PBE run on FeCl2 in P42/mnm, tetragonal (remark: not the ground state) finished: volume = 21.1 Å³/atom [measured: FeCl2 (R-3m): volume 21.91 Å³/atom (diffraction)]
MACE-MPA-0 (machine-learned potential) run on Mn3Ni6InGa2 in P-3m1, trigonal, -1.2% biaxial strain in the (0001) plane finished: volume = 12.7 Å³/atom
GFN1-xTB (tight binding) run on SnSi7 in Amm2, +1% biaxial strain in the (001) plane finished: volume = 23.2 Å³/atom
PET-OMat-S (machine-learned potential) run on La3In4Cl in I4/mcm, tetragonal, -1.5% biaxial strain in the (100) plane finished: volume = 27.9 Å³/atom
PET-MAD-S 1.6+D3(BJ) (machine-learned potential) run on cubic CsPbCl3 finished: volume = 35.9 Å³/atom [measured: volume 35.22 Å³/atom (diffraction)]
rSCAN run on MgBe2P2 in P-3m1, trigonal finished: volume = 14.2 Å³/atom
r2SCAN run on antiperovskite Ca3NBi finished: volume = 23.5 Å³/atom [measured: volume 23.36 Å³/atom (diffraction)]
SevenNet-l3i5 (machine-learned potential) run on LuYNi4Si4 in C2/m, -1.5% biaxial strain in the (001) plane finished: volume = 14.5 Å³/atom
r2SCAN run on HfNbCN in R3m, -3% uniaxial strain along [1-100] finished: volume = 11.3 Å³/atom
PBEsol run on CuAu-ordered Ga2PAs in P-4m2 finished: volume = 21.3 Å³/atom
PET-OMat-S (machine-learned potential) run on ZrWSiN in R3m finished: volume = 14.5 Å³/atom
PET-OMat-S+D3(BJ) (machine-learned potential) run on 2H-WSe2 in P63/mmc, hexagonal finished: volume = 20.0 Å³/atom [measured: volume 20.26 Å³/atom (diffraction)]
SevenNet-l3i5 (machine-learned potential) run on ordered Hf0.5Zr0.5O2 in P21/m, monoclinic finished: volume = 11.5 Å³/atom
LDA run on Y2Se2Te in I-4m2 finished: volume = 31.9 Å³/atom
AM05 run on Ba3SrTa2O9 in P-3m1, trigonal, -2% biaxial strain in the (11-20) plane finished: volume = 15.1 Å³/atom [measured: unstrained Ba3SrTa2O9 (P63/mmc): volume 16.34 Å³/atom (diffraction)]
PET-OMat-S (machine-learned potential) run on Mg3SSe2 in I-4m2 finished: volume = 25.6 Å³/atom
PET-MAD-S 1.6 (machine-learned potential) run on ordered Ta0.5Nb0.5As0.25P0.75 in Cm, monoclinic, -2.4% biaxial strain in the (010) plane finished: volume = 15.8 Å³/atom
PBE run on rock-salt TaC, -2% biaxial strain in the (001) plane finished: volume = 10.8 Å³/atom [measured: unstrained TaC (Fm-3m): volume 11.04 Å³/atom (diffraction)]
MACE-MPA-0+D3(BJ) (machine-learned potential) run on SiSe2 in I-42d, tetragonal finished: volume = 25.5 Å³/atom [measured: SiSe2 (Ibam): volume 28.25 Å³/atom (diffraction)]
GFN1-xTB (tight binding) run on ordered Si0.5Sn0.5 in C2/c, monoclinic finished: volume = 26.7 Å³/atom
MACE-MPA-0 (machine-learned potential) run on V2TaNbO8 in C2/m, -3% uniaxial strain along [100] finished: volume = 11.5 Å³/atom
PBE+D3(BJ) run on ordered W0.5Mo0.5SSe in P3m1, trigonal, +2% biaxial strain in the (0001) plane finished: volume = 19.1 Å³/atom
PBEsol run on ordered Ga0.75In0.125Al0.125N in P-42m, tetragonal finished: volume = 11.7 Å³/atom
LDA run on B20 CoSi finished: volume = 10.3 Å³/atom
PBEsol run on Sc2ZnPb in P4/mmm, +4.5% uniaxial strain along [100] finished: volume = 20.6 Å³/atom
PBE+D3(BJ) run on BiSbS2I2 in Pmn21, orthorhombic finished: volume = 29.4 Å³/atom
PBEsol run on Ba4Nb2O9 in P63/m, hexagonal, +0.8% biaxial strain in the (0001) plane finished: volume = 17.6 Å³/atom
PBE run on CdZnSnO4 in Pmma, orthorhombic, +0.8% biaxial strain in the (001) plane finished: volume = 13.5 Å³/atom
r2SCAN run on ordered Sc0.5Al0.5N in P4/mmm, tetragonal finished: volume = 10.1 Å³/atom
GFN1-xTB (tight binding) run on ordered Ge0.25Si0.75C in R3m, rhombohedral, at 20 GPa finished: volume = 10.5 Å³/atom
PET-OMat-S (machine-learned potential) run on CoAgCuAl in I-4m2, tetragonal, -2% biaxial strain in the (001) plane finished: volume = 13.4 Å³/atom
r2SCAN run on ordered CoPtSi0.5Ge0.5 in Pm, monoclinic (remark: doubtful) finished: volume = 13.1 Å³/atom